| Formula | Symmetry | System | Theory | Remark | Formation energy from the elements [eV/atom] | experiment |
|---|---|---|---|---|---|---|
| NbVW2S4Se4 | P-6m2 | - | PBE | doubtful: it includes the strain energy of another functional's geometry | -0.7 | - |
| Al6PAs5 | P3m1 | - | PBEsol | - | -0.5 | - |
| Cu2AuSn | Fm-3m | - | optB86b-vdW | doubtful: it includes the strain energy of another functional's geometry | 0.0 | - |
| BaYNiF7 | C2/c | - | PBE+U | - | -3.7 | - |
| Ni3Cu | I4/mmm | - | PBE | - | 0.0 | - |
| CoCuAl4 | P4/mmm | - | PBE | - | -0.2 | - |
| InB3N4 | Imm2 | - | PET-OMAD-S (machine-learned potential) | doubtful: it includes the strain energy of another functional's geometry | -0.2 | - |
| diniobium carbide (Nb2C) | P-3m1 | - | PW91 | - | -0.6 | Nb2C (phase not stated): formation enthalpy = -45.4 kcal/mol (298 K) |
| zirconium dialuminide (ZrAl2) | Fddd | - | rSCAN | doubtful: it includes the strain energy of another functional's geometry | -0.2 | ZrAl2 (P63/mmc): formation enthalpy = -147 kJ/mol (give or take 0.024, at 298 K, from a review of thermodynamic studies) |
| Rb2PbCuBr6 | Fm-3m | - | PBEsol | - | -1.2 | - |
| InGaAlP3 | C222_1 | - | LDA | doubtful: it includes the strain energy of another functional's geometry | -0.4 | - |
| In3AlP4 | R3m | - | PBE | - | -0.3 | - |
| Cu6CdCl8 | Fm-3m | - | PBE | - | -0.4 | - |
| AlGaNAs | Cm | Cm order with 56% unlike pairs | r2SCAN | - | -0.4 | - |
| Sr2ZrHfO6 | P4/mmm | - | PBE | - | -3.3 | - |
| TiMoN2 | P-6m2 | - | PBEsol | - | -1.1 | - |
| NbSSe | P6_3mc | - | LDA | - | -1.1 | - |
| Li2Zn2NP | R3m | - | PBE+D3(BJ) | doubtful: it includes the strain energy of another functional's geometry | -0.4 | - |
| Nb6SiAs | Pm-3 | - | r2SCAN | doubtful: it includes the strain energy of another functional's geometry | -0.4 | - |
| HfNb2GeO8 | Cm | - | LDA | doubtful: it includes the strain energy of another functional's geometry | -2.9 | - |
| Pd2GeSi | P4/mmm | - | PBE | - | -0.2 | - |
| Sn2GaNbO6 | P4/mmm | - | PBE | - | -1.8 | - |
| PbMg5S2Se4 | Cm | - | MACE-MPA-0 (machine-learned potential) | - | -1.1 | - |
| BaSbBr | Fdd2 | - | AM05 | - | -1.1 | - |
| Ca3NiTaO7 | I4mm | - | PBE+U | - | -2.9 | - |
| In3P2Sb | I-4m2 | - | TPSS | - | -0.1 | - |
| NaAgCl2 | P-3m1 | - | PBE | - | -1.1 | - |
| Pb3SnSe4 | P4/mmm | - | LDA | - | -0.5 | - |
| Pt2CuAl5 | Pm | - | PBEsol | - | -0.5 | - |
| TiNiCd | P-62m | - | SevenNet-0 (machine-learned potential) | doubtful: it relaxed to a cell whose proportions differ from the given one's by over 8% | -0.1 | - |
| Ag2CuSn | Pm | - | PET-MAD-S 1.6 (machine-learned potential) | - | 0.1 | - |
| SrHfSb2Se2 | P4mm | - | PBE | - | -1.0 | - |